## SrHfO3 (P4/mbm)
r2SCAN results
volume per atom: 13.6 Å3/atom

## ThB12 (Fm-3m)
PET-OMat-S (machine-learned potential) results
E_f: -0.24 eV per atom

## ordered W0.75Mo0.25S2 (P-6m2)
PBE+D3(BJ) results
lowest zone-center optical phonon frequency (negative if imaginary): 21.45 1/cm
⟨ε∞⟩: 11.89
long-wavelength refractive index n∞ averaged over polarisation directions: 3.449

## BaPbZr2O6 (Amm2)
PBEsol results
volume per atom: 14.6 Å3/atom

## CoAu3 (Pm-3m)
EAM (force field) results
remark: not the ground state
lowest zone-center optical phonon frequency (negative if imaginary): 84.75 1/cm

## K4ZnBiAs (R3m)
PBE results
second-order elastic constant C33: 32.24 GPa
second-order elastic constant C44: 2.86 GPa

## NaSbOSe (R3m)
WC results
lowest zone-center optical phonon frequency (negative if imaginary): 43.55 1/cm

## zinc-blende InP
PW91 results
incompressibility: 60 GPa
experiment: bulk modulus = 72 GPa (zincblende)

## W2S3Te (P-3m1)
rev-vdW-DF2 results
remark: doubtful: it includes the strain energy of another functional's geometry
E_f: -0.68 eV per atom

## In2CS (P3m1), biaxially strained by +2% in the (0001) plane, cell otherwise fixed
PBE+D3(BJ) results
energy difference ΔE with respect to the unstrained lattice: 9.359 meV per atom
half-trace of the in-plane stress tensor (compression negative): 3.387 GPa

## α-cristobalite SiO2, at a pressure of 8 GPa
SevenNet-l3i5 (machine-learned potential) results
volume per atom: 11.5 Å3/atom
experiment: SiO2 (P41212) at ambient pressure: volume = 14.40 Å³/atom (338 K, diffraction)

## TiO2 (P3221)
LDA results
volume per atom: 19.3 Å3/atom
experiment: TiO2 (P42/mnm): volume = 10.40 Å³/atom (diffraction)

## Hf2ZrWC4 (C2/m), -1% biaxial strain parallel to (100)
PBEsol results
calculated bandgap: 0.00 eV

## Nb2TiVO8 (Cm)
PBE results
magnetization M: 0.19 Bohr magnetons per atom

## InGaAsSb (Pmm2), +1.5% biaxial strain in the (001) plane
PBEsol results
unit-cell edge length a: 4.355 Å
b-axis lattice constant: 4.389 Å
c lattice constant: 6.015 Å
D_calc: 5.506 g cm⁻³
⟨dNN⟩: 2.597 Å
minimum distance from As to its nearest neighbors: 2.545 Å

## Ni4TiGeO8 (F-43m)
rigid-ion Morse (force field) results
remark: not the ground state; without LO-TO splitting
highest optical phonon frequency at Γ: 865 1/cm

## Fe3TlTe3 (P63/m), +1.6% [0001] uniaxial strain
CHGNet 0.3.0 (machine-learned potential) results
energy difference ΔE with respect to the unstrained lattice: 0.614 meV per atom
uniaxial normal stress (compression negative): 0.318 GPa

## Na3FeO4 (Pmn21), +1.6% biaxial strain in the (001) plane
LDA+U results
highest spin magnetic moment among all atomic sites: 2.471 Bohr magnetons

## La2O2Se (P-3m1)
PBEsol results
volume per atom: 20.1 Å3/atom
experiment: volume = 20.44 Å³/atom (diffraction)

## In4AsSb3 (P-4m2), at 3 GPa
PET-OMAD-S (machine-learned potential) results
remark: without LO-TO splitting
highest optical phonon frequency at Γ: 214 1/cm

## TaVS5 (Pm), at a pressure of 0.5 GPa
LDA results
DOS near EF (about ±0.2 eV): 0.650 states/eV per atom

## CoNiGeSi (Pm)
PBEsol results
DOS near EF (about ±0.2 eV): 0.357 states/eV per atom

## WTiO4 (Cmmm)
PW91 results
DOS near EF (about ±0.2 eV): 0.596 states/eV per atom

## ordered Ga1.5Al0.5O3 (Cm), at a pressure of 8 GPa
HSE06@PBE results
calculated min. direct gap: 4.715 eV
experiment: Ga1.5Al0.5O3 (alloy, monoclinic beta, C2/m): band gap = 5.15 eV (film, XPS energy loss onset)

## orthorhombic BiF3, +1% biaxial strain parallel to (001)
PBEsol results
energy difference ΔE with respect to the unstrained lattice: 0.692 meV per atom
half-trace of the in-plane stress tensor (compression negative): 1.350 GPa

## antifluorite Rb2Te
PBE results
calculated bandgap: 1.98 eV
experiment: Rb2Te (phase not stated): band gap = 3.3 eV

## Pt3Ge (C2/m)
r2SCAN results
remark: doubtful
DOS near EF (about ±0.2 eV): 0.212 states/eV per atom

## IrCuAl (C2/m)
r2SCAN results
E_f: -0.42 eV per atom

## PbCd4S4Se (I-4m2), biaxially strained by +3% in the (100) plane, cell otherwise fixed
LDA results
electron band mass: 0.18 mₑ

## ordered W0.5Mo0.5O3 (P4/n), -1.5% [100] uniaxial strain
PBE results
calculated min. direct gap: 0.759 eV

## CdSnMoO6 (P312)
LAK results
E_f: -1.88 eV per atom

## VCrSe2 (C2/m), +2.4% [010] uniaxial strain
PET-OMat-S (machine-learned potential) results
volume per atom: 18.1 Å3/atom